DFT results

Calculations on BaAlSb2O8 in P-3m1 with MACE-MPA-0 (machine-learned potential) yield an average volume per atom of 17.4 Å³/atom.
With PET-MAD-S 1.6+D3(BJ) (machine-learned potential), we obtain for PF5 in P6_3/mmc (pressurized to 1 GPa) an average volume per atom of 12.0 Å³/atom.
As measured, W2B (I4/mcm) has a volume of 12.26 Å³/atom (diffraction). With SCAN+rVV10, we obtain for tungsten boride (W2B) in I4/mcm an average volume per atom of 12.1 Å³/atom.
Calculations on HfNbCu intermetallic in P4/nmm with HSE06 yield an average volume per atom of 17.4 Å³/atom.
With PET-OMat-S (machine-learned potential), we obtain for TaWIr6 intermetallic in P-6m2 an average volume per atom of 14.9 Å³/atom.
Calculations on Zn3GeN in Pm-3m with WC yield an average volume per atom of 14.1 Å³/atom.
With PBEsol, we obtain for LaZnPO in R-3m an average volume per atom of 17.9 Å³/atom.
Calculations on VRh2Ir intermetallic in Ama2 with r2SCAN+D3(BJ)-ATM+SOC yield an average volume per atom of 13.5 Å³/atom.
When Mo2N (I41/amd) is measured, the volume is 11.76 Å³/atom (diffraction). Calculations on molybdenum nitride (Mo2N) in P6_3/mmc with PBEsol yield an average volume per atom of 11.8 Å³/atom.
Calculations on PtCl3I in C2/m with PET-MAD-S 1.6+D3(BJ) (machine-learned potential) (remark: doubtful) yield an average volume per atom of 24.8 Å³/atom.
With PET-OMat-S (machine-learned potential), we obtain for Al4C2SSe in I-4 an average volume per atom of 16.1 Å³/atom.
Calculations on Cu2CdSiSeTe3 in Cm with r2SCAN+rVV10+SOC yield an average volume per atom of 26.1 Å³/atom.